Computed values

* hexagonal KNaS<sub>2</sub> (P6<sub>3</sub>/mmc, hexagonal): r2SCAN+rVV10 volume 26.1 Å³/atom
* GdOs2Si2B (P4/mmm): GGA-PBE volume 15.2 Å³/atom
* tetragonal FeSbO<sub>4</sub> (I4<sub>1</sub>md, tetragonal): PBE0 volume 11.0 Å³/atom
* BeClF (P21/c): r2SCANh volume 19.3 Å³/atom
* monoclinic CoFe<sub>2</sub>O<sub>2</sub>F<sub>4</sub> (P2<sub>1</sub>, monoclinic): r2SCAN+U volume 11.3 Å³/atom
* orthorhombic BaSi<sub>3</sub>P<sub>4</sub>S (I2<sub>1</sub>2<sub>1</sub>2<sub>1</sub>, orthorhombic): r2SCAN+rVV10 volume 21.3 Å³/atom
* HgF2 (P-6m2): r²SCAN volume 15.5 Å³/atom; vs experiment: HgF2 (Fm-3m): volume 14.17 Å³/atom (diffraction)
* orthorhombic CdSO4 (Cmcm): HSE volume 13.4 Å³/atom; vs experiment: CdSO4 (Pmn21): volume 12.12 Å³/atom (diffraction)
* orthorhombic MgSnN<sub>2</sub> (Pmn2<sub>1</sub>, orthorhombic): r2SCANh volume 13.9 Å³/atom
* chalcopyrite AgInTe<sub>2</sub>: r2SCAN+rVV10 volume 33.4 Å³/atom; vs experiment: volume 33.02 Å³/atom (diffraction)
* cubic ScAg<sub>2</sub>Ga (Fm-3m, cubic): r²SCAN volume 17.6 Å³/atom
* tetragonal SrPd<sub>2</sub>As<sub>2</sub> (I4/mmm, tetragonal): GGA-PBE volume 20.4 Å³/atom
* Mn2TeO6 (P21212): r2SCAN+U volume 10.9 Å³/atom
* tetragonal Nb<sub>2</sub>Co<sub>2</sub>GaSb (I-42d, tetragonal): r2SCAN+rVV10 volume 16.2 Å³/atom
* tetragonal KLiI<sub>2</sub> (I-42d, tetragonal): r2SCAN+rVV10 volume 36.7 Å³/atom
* orthorhombic Gd<sub>2</sub>Os<sub>2</sub>Al (Cmmm, orthorhombic): GGA-PBE volume 23.0 Å³/atom
* orthorhombic CoCrO<sub>2</sub>(OH)<sub>2</sub> (Pmc2<sub>1</sub>, orthorhombic): r2SCAN+U+rVV10 volume 8.3 Å³/atom
* monoclinic Cu<sub>2</sub>Fe<sub>2</sub>TeS<sub>3</sub> (C2, monoclinic): GGA-PBEsol volume 18.2 Å³/atom
* cubic TmPd4In3 (Im-3m): GGA-PBE volume 18.7 Å³/atom
* CoCrO4 (Cmcm): r2SCAN+U volume 11.9 Å³/atom; vs experiment: volume 11.92 Å³/atom (diffraction)
* hexagonal KZr<sub>2</sub>AsTe<sub>2</sub> (P6<sub>3</sub>/mmc, hexagonal): r²SCAN volume 27.3 Å³/atom
* TlRe3Se5 (P-1): r2SCAN+rVV10 volume 23.1 Å³/atom
* BaCu2O2 (I-42d): r²SCAN volume 19.7 Å³/atom; vs experiment: BaCu2O2 (I41/amd): volume 16.48 Å³/atom (diffraction)
* monoclinic CuAuI<sub>2</sub> (C2/m, monoclinic): r2SCAN+rVV10 volume 29.0 Å³/atom
* NbFeBe4 (Cmmm), no spin: r²SCAN volume 9.9 Å³/atom
* monoclinic Li<sub>2</sub>SnO<sub>3</sub> (C2/c, monoclinic): r2SCAN+U volume 9.7 Å³/atom
* tetragonal Cs<sub>4</sub>Rb<sub>2</sub>Se<sub>3</sub> (P4<sub>2</sub>/mnm, tetragonal): GGA-PBE volume 59.2 Å³/atom
* CsXeF3 (P63/mmc): r2SCANh volume 28.9 Å³/atom
* rhombohedral Na<sub>2</sub>Gd<sub>7</sub>C<sub>4</sub>F<sub>7</sub> (R-3m, rhombohedral): GGA-PBE volume 16.4 Å³/atom
* K3CuO2I (P21/m): r²SCAN volume 29.5 Å³/atom
* hexagonal KZnBi (P6<sub>3</sub>/mmc, hexagonal): r²SCAN volume 33.6 Å³/atom
* LiLaMgSb2 (P3m1): r²SCAN volume 28.8 Å³/atom